With r²SCAN, we obtain for Mn_Nb in TiTa4NbC6 (titanium tantalum niobium carbide) (#25) (1 out of 4) an a of 3.140 angstrom, a b of 4.436 angstrom, a lattice parameter c of 9.424 angstrom, a doped-site bond distance d_avg, averaged over the 6 nearest neighbours of 2.211 angstrom and a relative change in mean atomic volume of -0.391 %.

Calculations on Pt5S8Se2 (#164) with r2SCAN+D3(BJ) yield an a of 3.583 angstrom and a lattice parameter c of 25.71 angstrom.

With r2SCAN+D3(BJ), we obtain for Hf3TiSSe7 (#156) an a of 3.691 angstrom and a lattice parameter c of 24.47 angstrom.

Calculations on Cd_Ag in AgP3O8 (#12) (1 out of 4) with HSE yield an a of 7.689 angstrom, a b of 4.834 angstrom, a lattice parameter c of 8.266 angstrom, a doped-site bond distance d_avg, averaged over the 2 nearest neighbours of 2.320 angstrom and a relative change in mean atomic volume of 0.278 %.

When Co2B (I4/mcm) is measured, a = 5.016, c = 4.22 Å (diffraction). Calculations on Co2B (cobalt boride) (#140) with GGA-PBEsol yield an a of 4.901 angstrom and a lattice parameter c of 4.186 angstrom.

Calculations on Co_Cr in Cr3Si (chromium silicide) (#223) (1 out of 24) with r²SCAN yield an a of 4.470 angstrom, a doped-site bond distance d_avg, averaged over the 14 nearest neighbours of 2.600 angstrom and a relative change in mean atomic volume of -0.179 %.

Calculations on Lu2S2Te (#71) with r²SCAN yield an a of 4.079 angstrom, a b of 5.255 angstrom and a lattice parameter c of 13.14 angstrom.

With r²SCAN, we obtain for Ga substituting for Al in ZrRhAl2 (P4/mmm) (1 in 16) an a of 3.017 angstrom, a lattice parameter c of 7.064 angstrom, a doped-site bond distance d_avg, averaged over the 4 nearest neighbours of 2.623 angstrom and a relative change in mean atomic volume of -0.055 %.

Calculations on Tl_In (site 1 of 2) in monoclinic InVO4 (#12) (1 out of 4) with r²SCAN yield an a of 10.30 angstrom, a b of 9.564 angstrom, a lattice parameter c of 7.075 angstrom, a doped-site bond distance d_avg, averaged over the 6 nearest neighbours of 2.241 angstrom and a relative change in mean atomic volume of 1.786 %.

With GGA-PBEsol, we obtain for Hg5S3Se2 (C2) an a of 13.35 angstrom, a b of 5.980 angstrom, a lattice parameter c of 9.441 angstrom, a mass per unit volume of 7.823 g/cm3, a mean nearest-neighbour distance of 2.563 angstrom and an angle between the a and c axes of the conventional cell of 134.9 degrees.

With r²SCAN, we obtain for Cu substituting for Fe in Fe2AlSi (P4/mmm) (1 in 16) an a of 2.784 angstrom, a lattice parameter c of 5.596 angstrom, a doped-site bond distance d_avg, averaged over the 14 nearest neighbours of 2.608 angstrom and a relative change in mean atomic volume of 0.719 %.

With r²SCAN, we obtain for intermetallic Pd3Au2Cu3 (#47) an a of 3.714 angstrom, a b of 3.948 angstrom and a lattice parameter c of 7.833 angstrom.